First-principles data

Calculations on KBaInI4 [I212121] with r²SCAN+rVV10 yield a formation energy of -1.51 eV per atom. With HSE06, we obtain for calcite-type scandium borate [R-3c] a theoretical band gap of 6.34 eV. Calculations on ThB2C [Pmma] with r²SCAN, harmonic yield a lowest optical phonon at Γ (negative if imaginary) by r2SCAN of 104 cm⁻¹, a highest phonon at Γ without the LO shift by r2SCAN of 1285 cm⁻¹, a lowest phonon among the waves that double the cell (negative if imaginary) by r2SCAN of 84 cm⁻¹, a most imaginary phonon (negative, or 0 if there is none) by r2SCAN of 0 cm⁻¹, a top of the phonon spectrum by r2SCAN of 1285 cm⁻¹ and a mean phonon frequency by r2SCAN of 471 cm⁻¹. Calculations on SrSnS2 [Fd-3m] with r2SCAN yield a magnetic moment of 0.00 μB per atom. Calculations on TiAuGa [P63/mmc] with r²SCAN+rVV10 yield a formation energy of -0.49 eV per atom. Calculations on Ca2Pt4Zn3Al3 [P6/mmm] with r²SCAN+rVV10 yield a formation energy of -0.80 eV per atom. Calculations on LaAu [Cmcm] with r2SCAN yield a volume of 27.7 Å³ per atom. Calculations on sodium aluminum fluoride [R3] with r²SCAN+rVV10 (remark: without LO-TO splitting) yield a highest zone-center phonon of 590 cm⁻¹. Experimentally, Na3AlF6 (P21/c) has a highest zone-centre phonon of 608 cm⁻¹ (powder, 295 K, ATR infrared). Calculations on sodium diselenide [P63/mmc] with r²SCAN+rVV10 yield a volume of 24.7 Å³ per atom. Calculations on SrBrO2(ClO2) [Cm] with r2SCAN yield a theoretical least direct gap of 2.08 eV. With the Bethe-Salpeter equation (on r²SCAN's bands), we obtain for Cs2Cu2HfSe4 [C222] a total oscillator strength of the first bright exciton of 0.26 per nm³, a height of the lowest singlet exciton above the lowest triplet of 21.3 meV, a best-polarised oscillator strength of the first bright exciton of 0.8 per nm³, a binding energy of the lowest singlet exciton by the Bethe-Salpeter equation of 0.244 eV, a height of the first bright exciton above the lowest singlet of 0.000 meV and a separation of the lowest singlet from the first that isn't dark of 0.000 meV. With r2SCAN, we obtain for Eu3SiO5 [P4/ncc] a density of 7.36 g/cm³, an energy above competing phases of 23 meV/atom and a cohesive energy of 5.99 eV/atom. With r2SCAN, we obtain for Ca5Al5Si3H2 [R3m] a formation energy of -0.41 eV per atom. With r²SCAN+D4, we obtain for HfSeS [P3m1] a density-of-states mass of the electrons of 2.16 mₑ, an electrons' least distance to the next band, among the states near their edge of 2.54 eV, an electron mass in the lightest direction of 0.45 mₑ, an electron mass in the heaviest direction of 2.39 mₑ, an electrons' distance to the next band at their edge of 2.81 eV and a density-of-states mass of the holes of 1.12 mₑ. Calculations on γ-CuI [F-43m] with Slack's formula on r²SCAN+rVV10's elastic constants yield a lattice thermal conductivity at 300 K by Slack's formula of 2.2 W/(m K). In the lab, it shows a thermal conductivity of 1.68 W/(m K) (sphalerite). With HSE06, we obtain for Ba2Sn(BO3)2 [C2/m] a theoretical band gap of 3.06 eV.